Simulation summary

GGA-PBEsol gives tetragonal CaPt2AlSi [P4/nmm, No. 129] a length of lattice vector a of 4.112 Å, a c of 10.44 Å, a crystal density of 9.126 g cm⁻³ and a mean nearest-neighbour distance of 2.582 Å. HSE gives orthorhombic NaB6C [Amm2, No. 38] (+1% isotropic strain within the (001) plane) a length of lattice vector a of 4.782 Å, a cell length b of 9.570 Å, a c of 5.672 Å, a crystal density of 2.555 g cm⁻³, a mean nearest-neighbour distance of 1.755 Å and a shortest B–neighbor distance in the first coordination shell of 1.591 Å. r²SCAN predicts that HT-TiPtGe has a length of lattice vector a of 6.408 Å, a cell length b of 3.882 Å, a c of 7.519 Å, a crystal density of 11.21 g cm⁻³, a mean nearest-neighbour distance of 2.517 Å and a shortest Ge–neighbor distance in the first coordination shell of 2.446 Å. As measured, TiPtGe (Pnma) has a = 6.381 Å (powder XRD, on the paper's own axes). HSE predicts that monoclinic ordered Mg0.5Cd0.5Te [Cm, No. 8] has a length of lattice vector a of 15.05 Å, a cell length b of 9.207 Å, a c of 10.96 Å, a crystal density of 4.713 g cm⁻³, a mean nearest-neighbour distance of 2.808 Å and a β (conventional cell) of 133.3 deg. HSE gives orthorhombic CaMgTi4O10 [Amm2, No. 38] (under uniaxial strain of -0.5% in the [001] direction) a length of lattice vector a of 11.44 Å, a cell length b of 3.725 Å, a c of 10.42 Å, a crystal density of 3.112 g cm⁻³, a mean nearest-neighbour distance of 1.831 Å and a shortest O–neighbor distance in the first coordination shell of 1.651 Å. r²SCAN+D3(BJ) gives triclinic C4N5Te3 [P-1, No. 2] (external pressure of 4.5 GPa) a length of lattice vector a of 4.006 Å, a cell length b of 8.852 Å, a c of 9.857 Å, a crystal density of 4.950 g cm⁻³, a mean nearest-neighbour distance of 1.536 Å and a ⟨d⟩ from the Te site to its 2 NNs of 2.022 Å. HSE gives ScAgSe2 [P-3m1] a length of lattice vector a of 3.895 Å, a c of 6.674 Å, a crystal density of 5.884 g cm⁻³, a mean nearest-neighbour distance of 2.761 Å, a shortest Ag–neighbor distance in the first coordination shell of 2.885 Å and a longest Ag–neighbour distance in the first coordination sphere of 2.885 Å. Experiment gives ScAgSe2 (orthorhombic, AgErSe2 type, P212121) a density of 5.33 g/cm³ (X-ray density). r²SCAN gives monoclinic Zr4Fe2Pt2SbAs3 [C2, No. 5] a length of lattice vector a of 13.43 Å, a cell length b of 6.094 Å, a c of 6.112 Å, a crystal density of 9.024 g cm⁻³, a mean nearest-neighbour distance of 2.558 Å and a β (conventional cell) of 116.8 deg. r²SCAN predicts that orthorhombic Ag3PSe4 [Pmn21, No. 31] has a length of lattice vector a of 7.953 Å, a cell length b of 7.336 Å, a c of 6.673 Å, a crystal density of 5.719 g cm⁻³, a mean nearest-neighbour distance of 2.373 Å and a shortest Ag–neighbor distance in the first coordination shell of 2.601 Å. r²SCAN predicts that trigonal VSi2C3 [P3m1, No. 156] (external pressure of 6 GPa) has a length of lattice vector a of 3.072 Å, a c of 15.28 Å, a crystal density of 3.805 g cm⁻³, a mean nearest-neighbour distance of 1.880 Å and a ⟨d⟩ from the V site to its 4 NNs of 1.924 Å. r²SCAN predicts that Cr2GaN [P63/mmc] has a length of lattice vector a of 2.914 Å, a c of 12.74 Å, a crystal density of 6.657 g cm⁻³, a mean nearest-neighbour distance of 2.182 Å and a shortest interatomic distance involving Ga of 2.661 Å. Experimentally, it has a = 2.882, c = 12.722 Å (powder XRD) and a density of 6.82 g/cm³ (theoretical density from lattice parameters). HSE predicts that Rb2KAs [P63/mmc] has a length of lattice vector a of 5.906 Å, a c of 10.89 Å, a crystal density of 2.875 g cm⁻³, a mean nearest-neighbour distance of 3.515 Å, a shortest Rb–neighbor distance in the first coordination shell of 3.619 Å and a longest Rb–neighbour distance in the first coordination sphere of 3.869 Å.